DFT results

We ran PET-MAD-S 1.6 (machine-learned potential) on Hf3AuZn2 in P-3m1 (uniaxial strain ε = +3% along [0001]) and found that its volume per atom is 18.4 Å³ per atom.
When cubic perovskite lead zirconium oxide is calculated with SCAN, the volume per atom is 14.3 Å³ per atom. As measured, PbZrO3 (Pbam) has a volume of 14.27 Å³/atom (100 K, diffraction).